First-principles data

DFT-r2SCAN predicts that CoO2 in No. 205 has an average volume per atom of 7.8 Å^3/atom. When CoO2 (Cm) is measured, the volume is 10.12 Å³/atom (diffraction).
DFT-HSE06 predicts that Ag2TaNbO6 in R3 has a calculated electronic band gap of 3.59 eV.
HSE06+D3 gives Al2SiTe in No. 122 an average volume per atom of 25.3 Å^3/atom.
r²SCAN with independent particles and HSE06's gap gives B1 BaO an Abbe number Vd of 26.2, a variation of the optical absorption onset with polarisation of 0.00 eV, a high-frequency dielectric constant ε∞ in the independent-particle approximation of 3.69, a theoretical maximum solar cell efficiency for a film 500 nm thick of 1.0 % and an α(589 nm) of 0.00 per μm. In the lab, it shows an electronic permittivity of 3.83 (rocksalt).